cobalt gallium germanide Co<sub>3</sub>Ga<sub>2</sub>Ge (Cmmm, no. 65), +2.4% shear strain between [100] and [001]; MACE-MPA-0 (machine-learned potential); strain energy E<sub>s</sub> 1.852 meV atom⁻¹; τ 2.082 GPa
sodium thallium sulfide NaTlS<sub>2</sub> (P-6m2, no. 187), on the lattice of NaTlSe2; HSE06; calculated minimum vertical band gap 1.261 eV
Ge5Si3 (R3m), +1.2% uniaxial strain along [11-20]; Tersoff (force field); volume per atom 21.8 Å3/atom
intermetallic WCu<sub>2</sub>Ag (P4/mmm, no. 123); AM05; formation energy 0.24 eV per atom
intermetallic MgScInGa (Pmmm, no. 47); HSE06; shear sound speed (polycrystalline) 3.104 km s⁻¹; elastic Debye temperature θ<sub>D</sub> 375.5 K
Mg4PdCu (I422); BEEF-vdW; formation energy -0.31 eV per atom
Zn2CdHgS3Se (Pm), +2.4% biaxial strain in the (001) plane; RS-DDH; calculated minimum vertical band gap 1.576 eV
intermetallic Cu<sub>3</sub>Co (R-3m, no. 166); PBEsol (remark: without LO-TO splitting); highest-frequency Γ mode without LO–TO splitting 281 cm^-1
AsIr<sub>4</sub>Sb<sub>3</sub>Te<sub>4</sub> (Cm, no. 8); r²SCAN; volume per atom 22.6 Å3/atom
radium barium selenide RaBaSe<sub>2</sub> (R-3m, no. 166); SOGGA; elastic Debye temperature θ<sub>D</sub> 189.6 K
intermetallic LaCuAl<sub>2</sub>Ga (Fmm2, no. 42); PBEsol; average distance d<sub>avg</sub> from Al to the 4 nearest atoms 2.563 Å
HfMnRu2 (P4/mmm); r²SCAN; volume per atom 15.2 Å3/atom
magnesium cadmium zinc selenide MgCdZnSe<sub>3</sub> (P1, no. 1); vdW-DF2; harmonic mean of the directional hole effective masses 0.254 m0; E<sub>mix</sub> (ref. Mg<sub>2</sub>ZnSe<sub>3</sub> and Cd<sub>2</sub>ZnSe<sub>3</sub>, both Cc) 1.307 meV atom⁻¹
gold calcium bismuth antimonide Au<sub>2</sub>Ca<sub>2</sub>BiSb (P-4m2, no. 115); r2SCAN+D3(BJ)-ATM; volume per atom 26.2 Å3/atom
Ba<sub>2</sub>BrP (R-3m, no. 166); PBEsol; average electron effective mass 0.44 m0
γ-indium(II) selenide, +3% uniaxial strain along [1-100]; rev-vdW-DF2; strain energy E<sub>s</sub> 4.070 meV atom⁻¹; axial stress under uniaxial loading (tensile positive) 1.504 GPa
Y2Rh2PbSi (Imma); r²SCAN; DOS within ~0.4 eV of E<sub>F</sub> 0.663 states/eV per atom; max. Γ phonon freq. (computed cell) 309.0 cm^-1; E<sub>mix</sub> (ref. YRhSi and YRhPb, both P4/nmm) 59.16 meV atom⁻¹
LiNbO3-type magnesium titanium trioxide; rigid-ion Morse (force field); elastic stiffness coefficient c<sub>44</sub> 97.93 GPa; Poisson's ratio (Voigt–Reuss–Hill average) 0.274; polycrystalline longitudinal sound velocity 9.265 km s⁻¹; shear sound speed (polycrystalline) 5.170 km s⁻¹; elastic Debye temperature θ<sub>D</sub> 788.0 K [observed: MgTiO3 (R-3): Debye temperature 687 K (from elastic constants, from the density and sound velocities measured by Liebermann); MgTiO3 (ilmenite structure, R-3): longitudinal speed of sound 8.38 km/s (polycrystal), transverse speed of sound 4.49 km/s (polycrystal)]
CGe<sub>3</sub>PbSi<sub>3</sub> (Amm2, no. 38), +2.25% biaxial strain in the (010) plane, other dimensions held; LDA; DOS within ~0.2 eV of E<sub>F</sub> 0.281 states/eV per atom; strain energy E<sub>s</sub> 8.373 meV atom⁻¹; ⟨σ<sub>∥</sub>⟩ (tension positive) 3.081 GPa
intermetallic NiAu<sub>2</sub> (I4/mmm, no. 139); AM05; frequency of the lowest Γ-point optical mode (negative values denote imaginary frequencies) 86.93 cm^-1
BaCa3Be2N4 (Amm2); PET-OMAD-S (machine-learned potential); Voigt–Reuss–Hill shear modulus 30.61 GPa; VRH Young's modulus 81.05 GPa; max. Γ phonon freq. (computed cell) 1238 cm^-1; E<sub>mix</sub> (ref. Ba<sub>2</sub>BeN<sub>2</sub> and Ca<sub>2</sub>BeN<sub>2</sub>, both I4/mmm) 96.56 meV atom⁻¹; Poisson's ratio (Voigt–Reuss–Hill average) 0.324; polycrystalline longitudinal sound velocity 5.812 km s⁻¹
vanadium iridium germanide VIrGe (F-43m, no. 216); PBEsol; Poisson's ratio (Voigt–Reuss–Hill average) 0.351; polycrystalline longitudinal sound velocity 5.208 km s⁻¹; shear sound speed (polycrystalline) 2.494 km s⁻¹; elastic Debye temperature θ<sub>D</sub> 331.1 K
scandium indium nitride Sc<sub>2</sub>InN<sub>3</sub> (C2/m, no. 12); PBEsol; frequency of the lowest Γ-point optical mode (negative values denote imaginary frequencies) 126.5 cm^-1; directionally averaged lattice thermal conductivity κ<sub>L</sub> at 300 K 10.18 W/(m·K); mean phonon thermal conductivity κ<sub>ph</sub> at 300 K, excluding phonon-isotope scattering 10.18 W/(m·K)
AgCuFr<sub>2</sub>Te<sub>4</sub>Ti (C222, no. 21); r²SCAN; volume per atom 35.7 Å3/atom